Computed values

formula; space group; case; theory; result; expt.
Mg1 O3 Zn2; P3̄m1; (0001)-plane biaxial strain: +4.5%; GW (G₀W₀@PBE); calculated direct gap Eg,dir 3.004 eV; Mg1 O3 Zn2 (alloy, P63mc): band gap = 3.99 eV (film, optical transmission)
CuInC2O6; R-3; -; DFT (PBEsol); average volume per atom 10 Å3/atom; -